Computed values

r²SCAN gives CsSnIBr2 perovskite in P4/mmm a density ρ of 4.179 g/cm3, an avg. NN distance r_NN of 3.206 Å, a unit cell dimension a of 5.846 Å, a lattice parameter c of 6.258 Å, an average bond length from I to its 2 closest atoms of 3.129 Å and an average bond length from Br to its 2 closest atoms of 2.923 Å. GGA-PBEsol predicts that a neutral V_{Mn} center in MnGa4 in Im-3m (30-atom host supercell) has an average outward movement of the atoms coordinating the defect site of -0.098 Å and a largest host-atom relaxation distance of 0.129 Å. r²SCAN predicts that ThSbTe in P4/nmm has a unit cell dimension a of 4.451 Å and a lattice parameter c of 9.172 Å. r²SCAN gives a neutral As-on-In antisite in In2AlPAs2 in Cm (30-atom cell) a calculated widest band gap in the vicinity of the Fermi level of 0.759 eV and a calculated energy separation between the highest filled and lowest empty states of 0.759 eV. GGA-PBE gives a slab cut parallel to the (001) plane of TaAl12 (roughly 8 angstroms thick) a work function φ of 4.16 eV. GGA-PBE predicts that ordered SnS0.5Se0.5(100) surface in Pmn21 (4.1 Å thick film) has an avg. NN distance r_NN of 2.656 Å, a vertical distance between the film's topmost and bottommost nuclei of 3.251 Å and a separation of the closest pair of atoms of 2.607 Å. GGA-PBE predicts that TaNbO5 in P1 (remark: doubtful: it includes the strain energy of another functional's geometry) has an E_f of -2.70 eV atom⁻¹. HSE06@PBE gives a two-dimensional (2D) nanosheet of SnSSe in P2/m (1 ML) a calculated E_g of 1.49 eV. In experiments on SnSSe (alloy, P-3m1), the band gap is 1.59 eV (nanostructure, diffuse reflectance). rev-vdW-DF2 predicts that Nb substituting for W in TaWTe4 in P-6m2 (1 in 4) (remark: doubtful) has a density of states N(E) averaged over approximately E_F ± 0.4 eV of 0.491 states/eV per atom. GGA-PBE predicts that Pd4ZnAl(100) surface in Pmn21 (6.1 Å thick film) (remark: doubtful: it includes the strain energy of another functional's geometry) has an E_surf of 1.42 J m-2. LDA predicts that GeBiSbSe4 in R3m has a calculated E_g of 0.28 eV. r²SCAN predicts that Ga2AlP2As(11-20) surface in P3m1 (5.9 Å thick film) has an ionisation energy of 5.64 eV. HSE06@PBE predicts that a Cs_{K} center in KAlF4 in I-4m2 (site fraction 1/8) has a calculated widest band gap in the vicinity of the Fermi level of 8.632 eV and a calculated energy separation between the highest filled and lowest empty states of 8.632 eV. LDA predicts that defect pyrochlore CsW2O6 has a density of states N(E) averaged over approximately E_F ± 0.4 eV of 0.503 states/eV per atom. r²SCAN predicts that the (11-20) surface of TiMoC2 in R-3m (9.1 Å film) has a density of states N(E) averaged over approximately E_F ± 0.2 eV of 0.392 states/eV per atom. rVV10 predicts that a two-dimensional (2D) nanosheet of 1T-CrTe2 in P-3m1 (1 ML) has a magnetization M of 0.81 Bohr magnetons per atom. PW91 predicts that a neutral S_{Se} center in a sheet of ordered GaSe0.5S0.5 (36-atom host supercell) (remark: doubtful) has an electron affinity (EA) of 3.75 eV. RPBE gives a slab cut parallel to the (001) plane of Fe (roughly 7 angstroms thick) a density of states N(E) averaged over approximately E_F ± 0.2 eV of 1.000 states/eV per atom, a spin polarisation of the electronic states near the Fermi level of -54.39 % and a maximum site-projected spin moment of 2.956 μ_B. r²SCAN gives BN(110) surface in F-43m (11.5 Å thick film) an electron affinity (EA) of 3.85 eV. In experiments on BN (cubic, F-43m), the electron affinity is -0.3 eV. MACE-MPA-0+D3(BJ) (machine-learned potential) predicts that ordered In0.4Ga0.2Al0.4As(010) surface in Cm (6.2 Å thick film) has an E_surf of 0.76 J m-2. SCAN predicts that a Li_{Ge} center in a sheet of GeTiO3 (site fraction 1/6) (remark: doubtful) has an electron affinity (EA) of 4.84 eV. GGA-PBE predicts that La2CuO4 in Cmce has a density of states N(E) averaged over approximately E_F ± 0.4 eV of 0.154 states/eV per atom. GGA-PBEsol gives the (100) surface of FeCo2Ni in I-4m2 (3.5 Å film) a work function φ of 4.74 eV. GGA-PBE predicts that a B_{P} center in pyrite-type SiP2 (site fraction 1/16) has a density of states N(E) averaged over approximately E_F ± 0.4 eV of 0.211 states/eV per atom.